Compound	Space group	Case	Method	Remark	Result	lab value
SrGa2Al2	I4/mmm, tetragonal	-	r²SCAN	-	formation enthalpy -0.43 eV per atom	-
Na2Au	I4/mcm	-	r²SCAN	-	volume 24.8 Å3/atom	volume 25.31 Å³/atom (diffraction)
Be2GeSiAs4	I-4, tetragonal	-	r²SCAN+rVV10	-	volume 19.2 Å3/atom	-
orthorhombic Y2TiO5	Pnma	-	r²SCAN	-	Wulff shape elongation 1.11; Wulff shape flatness 1.248; Wulff area ratio A_{hkl}/A_total for the dominant form 52 %; area-averaged γ of the equilibrium crystal shape (ECS) 1.06 J m-2; nanoparticle formation energy (size 5 nm) -3.619 eV per atom; equilibrium crystal shape (ECS) sphericity Ψ 0.86	-
K2Nb3F9	C2/m, monoclinic	(001) surface	HSE06, as a correction to r²SCAN+rVV10	-	ionization energy (HSE06) 4.47 eV; electron affinity (EA) from the HSE06 hybrid functional 2.24 eV	-
Y16C28O	P1	no spin	r²SCAN	-	formation enthalpy -0.51 eV per atom	-
HfPt5Al	P4/mmm, tetragonal	-	r²SCAN	-	total magnetic moment per atom 0.00 Bohr magnetons per atom	-
Ca3Fe2TiO8	P2_1, monoclinic	-	r²SCAN+U	-	total magnetic moment per atom 0.00 Bohr magnetons per atom	-
Hf2GeSb3	P-4m2, tetragonal	-	r²SCAN	-	formation enthalpy -0.49 eV per atom	-
Cs2S2O6	P6_3mc, hexagonal	-	a fit to the RPA's screening (on r²SCAN's bands)	-	inverse screening length 1.32 Å⁻¹	-
La9Ni5O19	Fmm2, orthorhombic	(010) surface	r²SCAN	-	γ_surf 1.14 J m-2	-
VMo4Si3	I4/mcm, tetragonal	(112) surface	r²SCAN	-	work function Φ 4.25 eV	-
Fe5B6	Cmmm, orthorhombic	(111) surface	r²SCAN+rVV10	-	work function Φ 5.08 eV	-
ZnAl10O16	R3m, rhombohedral	(10-11) surface	r²SCAN	may be polar	γ_surf 1.76 J m-2	-
Pd15Sb	P4/mmm, tetragonal	-	r²SCAN	-	modulus of rigidity 42 GPa; modulus of elasticity 117 GPa	-
RhPt3Si8	Pm-3m, cubic	(221) surface	r²SCAN	-	γ_surf 1.10 J m-2	-